Computed values

Al$_2$NiRu$_4$Ti (R$\bar{3}$m, #166) | optB88-vdW | density of states within about 0.2 eV of the Fermi level 0.672 states/eV per atom
Ti2NbSb (Ama2), -2.25% biaxial strain in the (001) plane | OFR2 | density of states within about 0.2 eV of the Fermi level 1.227 states/eV per atom
Al$_2$Cu$_6$Ni$_3$Ir (P3m1, #156) | AM05 | density of states within about 0.4 eV of the Fermi level 0.542 states/eV per atom
Fe$_2$CrSi$_3$ (Cmmm, #65) | PET-OMat-S (machine-learned potential) | volume 13 Å³/atom
α-MoB2 (P6/mmm), -3% biaxial strain in the (11-20) plane | DFT-HSE06 | volume 8 Å³/atom; vs lab value: unstrained MoB2 (P6/mmm): volume = 8.14 Å³/atom (diffraction)
AlLiYLa (P4mm, #99) | DFT-r2SCAN | density of states within about 0.2 eV of the Fermi level 0.604 states/eV per atom | mean Fermi velocity 2.787 10⁵ m/s
simple cubic Sn | SevenNet-0 (machine-learned potential) | volume 30 Å³/atom; vs lab value: Sn (I41/amd): volume = 27.06 Å³/atom (298 K, diffraction)
Hg2CuTi-type GaFeTi$_2$, uniaxial [111] strain of +2.4% | TM | volume 14 Å³/atom
Rb2Si2Se5 (C2/c), -2.4% biaxial strain in the (001) plane | DFT-HSE06 | calculated smallest direct gap 3.520 eV
Pb$_2$Bi$_2$O$_7$ (Fd$\bar{3}$m, #227) | MACE-MPA-0 (machine-learned potential) | lowest optical phonon at the zone centre (negative if imaginary) -59.98 cm⁻¹
CuMg$_2$ (P4/mmm, #123) | DFT-HSE06 | calculated band gap 0.0 eV; vs lab value: CuMg2 (Fddd): band gap = 0 eV (metallic, no gap)
VTa$_3$O$_8$ (I$\bar{4}$2m, #121) | DFT-HSE06 (remark: doubtful) | calculated band gap 0.4 eV